AcLaTl2Te3Se (C2/m), +1% biaxial strain in the (001) plane / PBEsol / computed band gap: 1.09 eV
C12H10Cl2ZnN2O4 (P-1) / GW (G0W0 from r²SCAN) / computed band gap: 5.16 eV
C8H8Br4 (P21/c), (001) plane strained biaxially by +2.25% / r²SCAN+D3(BJ) / computed band gap: 3.51 eV
ordered Mg0.5Zn0.5Te (Pmn21), uniaxial strain ∥ [100]: +3% / HSE06 / computed band gap: 2.47 eV
ordered GaSe0.5S0.5 (Cm), ε = -3% along [100], all other strain components zero / DSH (remark: doubtful: the step to a band edge, which was taken from another method's bands, may not hold here) / computed band gap: 2.01 eV
neon (P63/mmc) / HSE06+D3 / computed band gap: 14.73 eV [lab value: Ne (fcc, Fm-3m): band gap = 21.7 eV]
Ga3B2SbN3As3 (P31m) / LDA / computed band gap: 0.00 eV
HfS3 (Cmcm), -1% biaxial strain in the (010) plane / rev-vdW-DF2 / computed band gap: 0.85 eV [lab value: unstrained HfS3 (P21/m): band gap = 1.95 eV]
Bi-IV (Cmce), -1.5% biaxial strain in the (010) plane / mBEEF / computed band gap: 0.00 eV [lab value: Bi (phase not stated): band gap = 0.8 eV (monolayer, planar honeycomb bonded to SiC(0001), topologically nontrivial gap)]
La2Rh4PdBi3 (P-4m2) / HISS / computed band gap: 0.00 eV
CaIn3 (Pm-3m) / r²SCAN / computed band gap: 0.00 eV
MgZn6Se5Te2 (R3m) / BLYP+D3(BJ) / computed band gap: 0.37 eV
cristobalite-like germanium diselenide (I-42d) / evGW0@r²SCAN / computed band gap: 2.72 eV [lab value: GeSe2 (amorphous): optical gap = 2.18 eV (298 K, Tauc gap)]
europium polonide (Fm-3m) / HSE06 (remark: doubtful) / computed band gap: 0.95 eV
iron(III) selenide (R-3), ferromagnetic / HSE06 / computed band gap: 0.00 eV
Ti6IrBi (Pm-3), at 6 GPa / MGGAC / computed band gap: 0.00 eV
Hf5Cd4Al (P4/mmm), (001) plane strained biaxially by +1% / r²SCAN / computed band gap: 0.00 eV
NbW5Mo6 (Immm) / r²SCAN / computed band gap: 0.00 eV
ordered Mg0.25Hg0.75S0.625Se0.375 (P3m1) / TPSSh / computed band gap: 0.30 eV
CuZnHgBSe4 (I-4), uniaxial strain ∥ [100]: -0.5% / HSE06 / computed band gap: 1.33 eV
CH3Cl3Sn (Pnma), [001]–[010] shear strain: +1.2% / GLLB-SC / computed band gap: 6.22 eV
LiCd2InSe4 (I-42m), (001) plane strained biaxially by +3% / PBE0 / computed band gap: 2.57 eV
Pb2In2S3Po2 (P-3m1), (0001) plane strained biaxially by +1.6% / r²SCAN+rVV10 / computed band gap: 0.18 eV
TiWCSi (R3m), (0001) plane strained biaxially by -1.2% / HSE06 / computed band gap: 0.00 eV
Zr2TiPtSe8 (P2/m), at 4 GPa / HSE06+D3(BJ) / computed band gap: 0.00 eV
MoZrTi2O8 (P422) / r²SCAN / computed band gap: 0.46 eV
Ga2Te5 (I4/m), +3% uniaxial strain along [100] / DSH / computed band gap: 1.76 eV [lab value: Ga2Te5 (I4/m): smallest direct gap = 1.36 eV (film, optical absorption corrected for scattering)]
Ba2HfSTe2Se (Immm), biaxially strained by +1.6% in the (010) plane, cell otherwise fixed / HLE16 / computed band gap: 0.61 eV
silver aluminum selenide (P-4m2), (001) plane strained biaxially by -1.5% / HSE06 / computed band gap: 1.89 eV [lab value: unstrained AgAlSe2 (I-42d): band gap = 2.55 eV]
ordered Hg0.25Cd0.75S0.5Se0.5 (R3m) / PBEsol / computed band gap: 0.00 eV
Ca2Ag (I4/mcm) / r²SCAN / computed band gap: 0.00 eV
YCo2Si2 (I4/mmm), at 10 GPa / AM05 / computed band gap: 0.00 eV